DFT results

With HSE06+D3(BJ), we obtain for α-O [C2/m] (-4.5% biaxial strain in the (100) plane) an electron effective mass of 1.79 electron masses.
With PET-OMat-S (machine-learned potential), we obtain for NbNi7 intermetallic [Fm-3m] a bulk modulus of 195 GPa.
With DFT-LDA, we obtain for PdSn3 intermetallic [Cmce] a computed band gap of 0.00 eV.
Calculations on Hf3NbC2Si2 [P-3m1] (P-3m1-ordered, unlike-pair fraction 17%) with r2SCAN meta-GGA yield a density of states within about 0.4 eV of the Fermi level of 0.394 states/eV per atom and an energy relative to the P3m1 order of 0.648 meV/atom.
With PBEsol+DMFT, we obtain for Ba4Ni [Pm-3m] a largest lasting moment of a d shell in the paramagnet of 0.007 μB, a largest instantaneous moment of a d shell of 0.823 μB and a mass enhancement of the quasiparticles of 1.012.
With DFT (PBEsol), we obtain for the iron rhodium silicide Fe2Rh5Si [Pbam] a magnetic moment of 1.07 μB per atom.
Calculations on the strontium oxide SrO2 [I4/mmm] (-2% [100] uniaxial strain) with DFT-LDA yield a volume of 13.1 Å³ per atom. In experiments on unstrained SrO2 (I4/mmm), the volume is 13.76 Å³/atom (diffraction).
Calculations on the yttrium zinc platinum oxide Y2ZnPtO6 [C2/m] with r2SCAN meta-GGA yield a volume of 11.9 Å³ per atom.